DFT results

Compound & Symmetry & System & Theory & Remark & Result & observed \\
\hline
CoVS4 & Cmmm & - & DFT-PBE & - & volume 16.7 Å³/atom & - \\
Pt2SSe3 & Cm & -1.6% biaxial strain in the (100) plane & DFT (LDA) & - & energy relative to the unstrained cell 5.408 meV/atom; mean in-plane stress, positive in tension -2.874 GPa & - \\
HgZnSeTe & Pmm2 & - & PBE+D3 & - & volume 28.7 Å³/atom & - \\
BaAgBi & P6_3/mmc & at 1.5 GPa & DFT-r2SCAN & - & lattice constant a 4.945 Å; lattice constant c 9.121 Å; density 7.811 g/cm³; mean distance to the nearest neighbour 3.121 Å; shortest distance from Bi to its first shell of neighbours 2.855 Å; longest distance from Bi to its first shell of neighbours 2.855 Å & BaAgBi (P63/mmc) at ambient pressure: a = 4.953, c = 9.146 Å \\
MgSn3O4 & P4mm & at 1.5 GPa & rev-vdW-DF2 & - & hole mass (harmonic mean over directions) 1.080 m_e & - \\
AlGa3B4N4P4 & P-6m2 & on the lattice of AlGa3B4N4As4 & PBE+D3(BJ) & doubtful: the gap is so narrow that the bands may be inverted & hole mass (harmonic mean over directions) 1.165 m_e & - \\
Sr2TiMnO6 & Fm-3m & - & DFT (LDA) & - & calculated band gap 0.43 eV & - \\
Nb2Ge3C5 & R3m & - & LAK & - & calculated band gap 0.00 eV & - \\
layered LiCoO2 & R-3m & - & DFT-HSE06 & - & calculated band gap 4.06 eV & - \\
MoO3 & - & isolated sheet, biaxial in-plane strain ε = -1.6% & DFT-HSE06 & - & electron affinity 6.64 eV & - \\
TiNi4Al & F-43m & under biaxial strain of -1.6% in the (001) plane & DFT-PBEsol & - & density of states within about 0.2 eV of the Fermi level 0.849 states/eV per atom; energy relative to the unstrained cell 5.884 meV/atom; mean in-plane stress, positive in tension -4.663 GPa & - \\
L12 LaPd3 & - & under biaxial strain of -3% in the (001) plane & PET-MAD-S 1.6 (machine-learned potential) & - & volume 17.9 Å³/atom & unstrained LaPd3 (Pm-3m): volume = 18.98 Å³/atom (diffraction) \\
Co2B & I4/mcm & - & DFT-PBEsol & - & net magnetic moment 0.58 μB/atom & saturation moment per atom = 0.5222 μB (single crystal, easy-axis spontaneous magnetization from Arrott-Belov plots) \\
Sr2F3Cl & R3m & - & DFT-PBEsol & - & lattice constant a 4.101 Å; lattice constant c 24.20 Å; density 3.784 g/cm³; mean distance to the nearest neighbour 2.487 Å & - \\
InGa2Al2As5 & Cm & +2% biaxial strain in the (001) plane, other dimensions held & r²SCAN+D3(BJ) & - & mean electron effective mass 0.07 m_e & - \\
SnSi5C2Ge4 & Pm & - & DFT-PBEsol & - & lattice constant a 7.395 Å; lattice constant b 3.054 Å; lattice constant c 9.377 Å; density 4.511 g/cm³; mean distance to the nearest neighbour 2.155 Å; β of the conventional cell 94.26 ° & - \\
ordered Mg0.4Zn0.6S & R3m & under biaxial strain of -3% in the (0001) plane & PET-MAD-S 1.6+D3(BJ) (machine-learned potential) & - & energy relative to the unstrained cell 16.46 meV/atom; mean in-plane stress, positive in tension -4.409 GPa & - \\
Mn6GaPdN2 & Fm-3m & - & PET-OMat-S (machine-learned potential) & without LO-TO splitting & highest zone-center phonon frequency 549 cm-1 & - \\
W2Mo2Se3Te5 & P3m1 & +1% uniaxial strain along [0001] & rev-vdW-DF2 & - & volume 23.7 Å³/atom & - \\
Sr3FeGe2O8 & C2/c & - & PBE+U & - & volume 14.2 Å³/atom & - \\
Heusler Co2MnSi & - & - & DFT-PBEsol & doubtful & longitudinal speed of sound in a polycrystal 7.208 km/s; transverse speed of sound in a polycrystal 3.898 km/s; elastic Debye temperature 587.2 K & Debye temperature = 520 K (calorimetric, low-temperature specific heat) \\
FeTe & - & isolated sheet & DFT-r2SCAN & doubtful & work function 4.84 eV & - \\
InGa2AlAs4 & Cm & - & HSE06@PBE & - & calculated band gap 1.08 eV & - \\
HfMoN2 & P-6m2 & - & DFT (LDA) & doubtful: it includes the strain energy of another functional's geometry & formation energy -1.25 eV/atom & - \\
Ca3PBi & Pmm2 & - & DFT-PBEsol & - & density of states within about 0.2 eV of the Fermi level 0.358 states/eV per atom & - \\
MgHgSeTe & R3m & - & DFT-PBEsol & - & shear modulus (Hill average) 13.63 GPa; Young's modulus (Hill average) 36.91 GPa; elastic constant C11 69.42 GPa; elastic constant C12 35.74 GPa; elastic constant C13 27.48 GPa & - \\
HfSnS2Se2 & - & isolated sheet, uniaxial strain of +3% in the sheet plane, transverse to the shortest primitive vector, no Poisson relaxation & DFT-PBE & - & mean distance to the nearest neighbour 2.581 Å; height between the outermost atoms 3.093 Å; shortest distance from S to its first shell of neighbours 2.476 Å & - \\
HfWO5 & Pmn2_1 & -1.5% strain along [100], no Poisson relaxation & HSE06@PBE & - & calculated smallest direct gap 2.545 eV & - \\
Ca2RuSnO6 & I4/m & - & DFT-PBE & not the ground state & density 5.268 g/cm³; mean distance to the nearest neighbour 2.096 Å; lattice constant a 5.565 Å; lattice constant c 8.060 Å; mean distance from the Ca site to its 8 nearest neighbours 2.614 Å & - \\
Li2TaNbO6 & R3 & -2% uniaxial strain along [0001] & DFT-PBEsol & - & volume 10.4 Å³/atom & - \\
TaNbRu2 & P4/mmm & - & DFT-PBEsol & - & density of states within about 0.2 eV of the Fermi level 0.874 states/eV per atom; shear modulus (Hill average) 89.62 GPa; Young's modulus (Hill average) 240.7 GPa; elastic constant C11 433.9 GPa; elastic constant C12 147.8 GPa; elastic constant C13 190.8 GPa & - \\
BaCaTi2O6 & Cmcm & - & DFT-PBEsol & - & density 5.130 g/cm³; mean distance to the nearest neighbour 2.091 Å; lattice constant a 7.838 Å; lattice constant b 7.823 Å; lattice constant c 7.795 Å; mean distance from the Ba site to its 10 nearest neighbours 2.751 Å & - \\